Simulation summary

| formula | symmetry | case | experiment | method | remark | result |
|---|---|---|---|---|---|---|
| tetragonal WFe3 | P4/mmm | - | - | MACE-MPA-0 (machine-learned potential) | - | mean atomic volume 12.6 Å³ per atom |
| tetragonal Pt3Ni3GeSi2 | I-4m2 | at 6 GPa | - | MS-PBEl | - | density of states N(E) averaged over approximately EF ± 0.2 eV 0.305 states/eV per atom |
| monoclinic K3Ag2AuAs2 | P2/c | - | - | HSE06 | - | energy difference ΔE with respect to the C2/m ordered configuration 0.421 meV per atom |
| In6WO12 | R-3 | +2.4% biaxial strain in the (10-10) plane | - | DD-RSH-CAM | - | calculated bandgap 4.14 eV |
| rhombohedral KSn2As2 | R-3m | - | - | r²SCAN | - | density of states N(E) averaged over approximately EF ± 0.2 eV 0.331 states/eV per atom |
| tetragonal Ti2FeCu9 | P4/mmm | on the lattice of Ti2FeNi9 | - | HSE06 | doubtful | magnetic moment per atom 0.57 μ_B/atom |
| tetragonal FeRh3Ni3 | I4mm | - | - | PET-OMat-S (machine-learned potential) | without LO-TO splitting | highest-frequency Γ mode without LO–TO splitting 256 cm-1 |
| triclinic C20H17ClN2O4 | P1 | at 4 GPa | C20H17ClN2O4 (P1) at ambient pressure: volume 10.29 Å³/atom (296 K, diffraction) | MACE-MPA-0+D3(BJ) (machine-learned potential) | - | mean atomic volume 8.6 Å³ per atom |
| rhombohedral Ga7As6Sb | R3m | +3% biaxial strain in the (0001) plane | - | BEEF-vdW | - | E(ε) − E(0) 15.98 meV per atom; direction-averaged in-plane stress σip (positive for tension) 3.307 GPa |
| monoclinic mercuric cyanamide (HgCN2) | P2_1/c | -1.5% biaxial strain in the (001) plane | - | LAK | - | onset of the high-absorption region (α ≥ 10/μm) 3.376 eV; reflectance at 589 nm 15.89 %; refractive index at 589 nm 2.326; optical extinction coefficient at a wavelength of 589 nm 0.000; refractive index at 193 nm 2.186; optical extinction coefficient at a wavelength of 193 nm 1.134 |
| tetragonal CoGaGe | P4/nmm | +2.4% biaxial strain in the (001) plane | - | PBEsol | - | mean atomic volume 14.5 Å³ per atom |
| tetragonal LaTaN2O | P4mm | - | - | SevenNet-l3i5+D3(BJ) (machine-learned potential) | - | mean atomic volume 13.5 Å³ per atom |
| orthorhombic arsenic(III) telluride (As2Te3) | Pnma | - | As2Te3 (monoclinic, C2/m): band gap 1.0 eV (0 K) | r²SCAN+D3(BJ) | doubtful | calculated minimum direct band gap 0.530 eV |
| tetragonal TiNi2Pt | P4/mmm | -1.5% biaxial strain in the (001) plane | - | N12 | - | mean magnitude of the group velocity on the Fermi surface 2.394 10⁵ m/s; E(ε) − E(0) 6.258 meV per atom; direction-averaged in-plane stress σip (positive for tension) -5.319 GPa |
| trigonal Ru3RhPt2 | P3m1 | - | - | HISS | - | mean atomic volume 13.8 Å³ per atom |
| Au2Ga | P63/mmc | - | - | sX-LDA | - | calculated bandgap 0.00 eV |
| MAX-phase Ta2GaC | - | +0.75% uniaxial strain along [1-100] | - | PBEsol | - | density of states N(E) averaged over approximately EF ± 0.2 eV 0.381 states/eV per atom; E(ε) − E(0) 0.629 meV per atom; longitudinal stress in uniaxial tension (+) or compression (−) 1.962 GPa |
| KNaTa2O6 | Amm2 | - | - | PBEsol | - | mean atomic volume 12.5 Å³ per atom |
| WV2MoSe8 | Cm | -2.4% biaxial strain in the (100) plane | - | r²SCAN | - | density of states N(E) averaged over approximately EF ± 0.4 eV 0.382 states/eV per atom |
| tetragonal BaIn2O4 | I4/mmm | on the lattice of SrIn2O4 | - | SCAN | - | harmonic average of the effective mass of holes over crystal directions 1.370 m_e |
| tetragonal PrNiSi | I4_1md | - | - | PBEsol | - | formation energy -0.71 eV/atom |
| Na2AgCuTe2 | P-6m2 | - | - | SevenNet-0 (machine-learned potential) | - | mean atomic volume 26.5 Å³ per atom |
| rhombohedral RbIF6 | R-3m | - | - | PET-MAD-S 1.6 (machine-learned potential) | - | modulus of rigidity (Hill average) 9.94 GPa; E_VRH 25.09 GPa; elastic stiffness constant C11 39.72 GPa; elastic stiffness constant C12 13.56 GPa; elastic stiffness constant C13 4.88 GPa; elastic stiffness constant C33 33.85 GPa |
| tetragonal VTa8 | I4/mmm | - | - | PBEsol | - | elastic stiffness constant C33 287.1 GPa; elastic stiffness constant C44 69.13 GPa; Poisson's ratio νH in the Hill approximation 0.355; vL (polycrystal) 4.267 km/s; transverse acoustic velocity vT in polycrystalline form 2.021 km/s; Debye temperature ΘD from the average sound velocity 262.3 K |